Task: estimate the rigid-ion Morse (force field) result for ordered Zr<sub>0.8</sub>Ti<sub>0.2</sub>O<sub>2</sub> (R-3m).
Answer: K<sub>0</sub> 285 GPa

Task: estimate the SevenNet-0 (machine-learned potential) result for In2Pd3Ge (R-3m).
Answer: K<sub>0</sub> 122 GPa

Task: estimate the PET-OMat-S+D3(BJ) (machine-learned potential) result for BaCa2PAs (P4mm).
Answer: K<sub>0</sub> 28 GPa

Measurements on MoP (WC-type hexagonal, P-6m2) find a bulk modulus of 213 GPa (powder, 300 K, high-pressure synchrotron XRD).
Task: estimate the DFT-PBEsol result for MoP (P6<sub>3</sub>/mmc).
Answer: K<sub>0</sub> 169 GPa

When HgS (cinnabar, P3121) is measured, the bulk modulus is 19.4 GPa (powder, compressibility data).
Task: estimate the DFT (LDA) result for zinc blende HgS.
Answer: K<sub>0</sub> 65 GPa

In experiments on TiN (Fm-3m), the bulk modulus is 282 GPa (powder, radial X-ray diffraction in a diamond-anvil cell at 54.7 degrees).
Q: What does PBE+rVV10L give for TiN?
A: The K<sub>0</sub> is 287 GPa.

Q: What does DFT (r2SCAN) give for MgGa<sub>3</sub> (Pm-3m)?
A: The K<sub>0</sub> is 56 GPa.

Task: estimate the PET-OMat-S (machine-learned potential) result for HfZrSe4 (I-4m2).
Answer: K<sub>0</sub> 43 GPa

Q: What does SevenNet-l3i5 (machine-learned potential) give for CoNi<sub>2</sub>AgAl<sub>4</sub> (Pmmm) (remark: doubtful: it relaxed to a cell whose proportions differ from the given one's by over 8%)?
A: The K<sub>0</sub> is 162 GPa.

Q: What does MACE-MPA-0 (machine-learned potential) give for VMoN<sub>2</sub> (Pmm2)?
A: The K<sub>0</sub> is 339 GPa.

Q: What does MACE-MPA-0 (machine-learned potential) give for MnNi<sub>4</sub> (R-3m)?
A: The K<sub>0</sub> is 169 GPa.

Task: estimate the MACE-MPA-0 (machine-learned potential) result for InAlPSb (P-4m2).
Answer: K<sub>0</sub> 58 GPa

In experiments on CuCl (F-43m), the bulk modulus is 39.3 GPa (sphalerite).
Task: estimate the GFN1-xTB (tight binding) result for zinc-blende CuCl (F-43m).
Answer: K<sub>0</sub> 60 GPa

Task: estimate the DFT (LDA) result for Li<sub>2</sub>Mg (Fd-3m).
Answer: K<sub>0</sub> 24 GPa

Q: What does PET-OMat-S (machine-learned potential) give for Sn<sub>2</sub>GeSiN<sub>4</sub> (Pmc2<sub>1</sub>)?
A: The K<sub>0</sub> is 110 GPa.

Task: estimate the DFT-PBE result for YSc2N3 (Immm).
Answer: K<sub>0</sub> 181 GPa

Q: What does DFT-PBEsol give for ScInGa<sub>2</sub>O<sub>6</sub> (P-3m1)?
A: The K<sub>0</sub> is 191 GPa.

In the lab, MgO (periclase, Fm-3m) shows a bulk modulus of 160 GPa (single crystal, 298 K, adiabatic).
Task: estimate the rigid-ion Morse (force field) result for h-MgO.
Answer: K<sub>0</sub> 134 GPa

Task: estimate the PET-OMAD-S (machine-learned potential) result for Li<sub>2</sub>Nb<sub>3</sub>S<sub>6</sub>Te (Amm2).
Answer: K<sub>0</sub> 63 GPa

Task: estimate the PET-MAD-S 1.6 (machine-learned potential) result for In2ScAlN4 (P3m1).
Answer: K<sub>0</sub> 151 GPa

Q: What does PET-OMat-S (machine-learned potential) give for Ir<sub>2</sub>CoAl (P3m1)?
A: The K<sub>0</sub> is 224 GPa.

Task: estimate the MACE-MPA-0 (machine-learned potential) result for Cs<sub>2</sub>AgBiCl<sub>6</sub> (P4/mmm).
Answer: K<sub>0</sub> 16 GPa

Q: What does MACE-MPA-0+D3(BJ) (machine-learned potential) give for Sb4S3Te3 (C2/m)?
A: The K<sub>0</sub> is 28 GPa.

Task: estimate the PET-OMat-S (machine-learned potential) result for ZrVN<sub>2</sub> (R-3m).
Answer: K<sub>0</sub> 225 GPa

Measurements on ScN (Fm-3m) find a bulk modulus of 221 GPa (powder, synchrotron XRD in a diamond anvil cell to 53.9 GPa).
Task: estimate the revTPSS result for rock-salt ScN (Fm-3m).
Answer: K<sub>0</sub> 207 GPa

When LaNbO4 (C2/c) is measured, the bulk modulus is 111 GPa (high-pressure study to 3.3 GPa).
Q: What does DFT-PBEsol give for LaNbO4 (P2/c)?
A: The K<sub>0</sub> is 146 GPa.

In experiments on unstrained GaS (P63/mmc), the bulk modulus is 37 GPa.
Q: What does PBE+D3(BJ) give for beta-GaS (cell parameters taken from GaSe)?
A: The K<sub>0</sub> is 13 GPa.

Q: What does r²SCAN+D3(BJ) give for ordered AlSe<sub>0.75</sub>S<sub>0.25</sub> (P3m1)?
A: The K<sub>0</sub> is 32 GPa.

Q: What does MACE-MPA-0 (machine-learned potential) give for half-Heusler LiAlGe?
A: The K<sub>0</sub> is 57 GPa.

Q: What does DFT (LDA) give for Al3BiO6 (R3)?
A: The K<sub>0</sub> is 191 GPa.

Task: estimate the PET-OMAD-S+D3(BJ) (machine-learned potential) result for SnSSe (P3m1) (cell parameters taken from ZrSSe).
Answer: K<sub>0</sub> 52 GPa

Task: estimate the PET-MAD-S 1.6 (machine-learned potential) result for AgAl<sub>3</sub> (Pm-3m).
Answer: K<sub>0</sub> 95 GPa